Computed values

PtCoAl4 intermetallic in No. 123 / PBEsol / D(E) averaged from about 0.2 eV below to about 0.2 eV above E_F: 0.479 states/eV per atom
HfWSe4 (hafnium tungsten selenide), two-dimensional structure / r2SCAN / D(E) averaged from about 0.2 eV below to about 0.2 eV above E_F: 0.506 states/eV per atom
La2TiBiO6 (lanthanum titanium bismuth oxide) in No. 123 / PBE+U (remark: doubtful) / D(E) averaged from about 0.2 eV below to about 0.2 eV above E_F: 0.475 states/eV per atom
Co3Ni3PdZn intermetallic in No. 99, ε_biax = -1% in the (110) plane / PBEsol / D(E) averaged from about 0.2 eV below to about 0.2 eV above E_F: 1.207 states/eV per atom / spin polarisation near the Fermi level: -73.18 % / max. atomic spin moment m_s: 1.733 μB / elastic strain energy: 2.020 meV atom⁻¹ / ⟨σ_∥⟩ (tension positive): -2.600 GPa
PtFeCo3Ni3 intermetallic in No. 99 / PBE / D(E) averaged from about 0.2 eV below to about 0.2 eV above E_F: 0.986 states/eV per atom / spin polarisation near the Fermi level: -60.77 % / max. atomic spin moment m_s: 2.744 μB
FeCoNi2 intermetallic in No. 119 / AM05 / D(E) averaged from about 0.2 eV below to about 0.2 eV above E_F: 1.097 states/eV per atom / mean carrier speed at the Fermi energy: 2.465 10⁵ m/s / spin polarisation near the Fermi level: -68.18 % / max. atomic spin moment m_s: 2.617 μB
AuAg3Sn4 intermetallic in No. 10 / PW91 / D(E) averaged from about 0.2 eV below to about 0.2 eV above E_F: 0.382 states/eV per atom
nickel (Ni) / PW91 / D(E) averaged from about 0.2 eV below to about 0.2 eV above E_F: 1.726 states/eV per atom / mean carrier speed at the Fermi energy: 2.740 10⁵ m/s / spin polarisation near the Fermi level: -80.27 % / isotropic shear modulus μ (Hill approximation): 90.79 GPa / isotropic Young's modulus in the Voigt–Reuss–Hill (VRH) scheme: 235.9 GPa / elastic constant C11: 271.7 GPa [observed: shear modulus = 78 GPa (approximate value), Young's modulus = 205 GPa (fcc, 288 K), C11 = 247 GPa (fcc)]
strontium subnitride (Sr2N) in No. 166 / rev-vdW-DF2 / D(E) averaged from about 0.2 eV below to about 0.2 eV above E_F: 0.336 states/eV per atom / mean carrier speed at the Fermi energy: 4.522 10⁵ m/s
ScAlCO in No. 160, P = 20 GPa / rev-vdW-DF2 (remark: doubtful) / D(E) averaged from about 0.2 eV below to about 0.2 eV above E_F: 0.094 states/eV per atom
KNa3Ga6 in I4mm, at 3 GPa / LDA / D(E) averaged from about 0.2 eV below to about 0.2 eV above E_F: 0.069 states/eV per atom
dimolybdenum nitride (Mo2N) in No. 141, ε_biax = +1% in the (110) plane / PBE / D(E) averaged from about 0.2 eV below to about 0.2 eV above E_F: 0.718 states/eV per atom / elastic strain energy: 3.388 meV atom⁻¹ / ⟨σ_∥⟩ (tension positive): 4.666 GPa
MnFeNi6 intermetallic in No. 123 / PW91 / D(E) averaged from about 0.2 eV below to about 0.2 eV above E_F: 0.794 states/eV per atom / spin polarisation near the Fermi level: -34.96 % / max. atomic spin moment m_s: 3.297 μB
SrPtSb (strontium platinum antimonide) in No. 187, ε_biax = +1.5% in the (0001) plane / WC / D(E) averaged from about 0.2 eV below to about 0.2 eV above E_F: 0.468 states/eV per atom / mean carrier speed at the Fermi energy: 6.053 10⁵ m/s
ordered Ta0.25Nb0.75P in No. 12 / PBEsol / D(E) averaged from about 0.2 eV below to about 0.2 eV above E_F: 0.712 states/eV per atom
rock-salt CrN in Fm-3m / LDA (remark: not the ground state) / D(E) averaged from about 0.2 eV below to about 0.2 eV above E_F: 1.096 states/eV per atom / mean carrier speed at the Fermi energy: 2.646 10⁵ m/s / spin polarisation near the Fermi level: 55.56 % / max. atomic spin moment m_s: 1.883 μB [observed: ordered moment = 2.4 μB (for Cr, in the orthorhombic phase below the Néel point, by neutron diffraction)]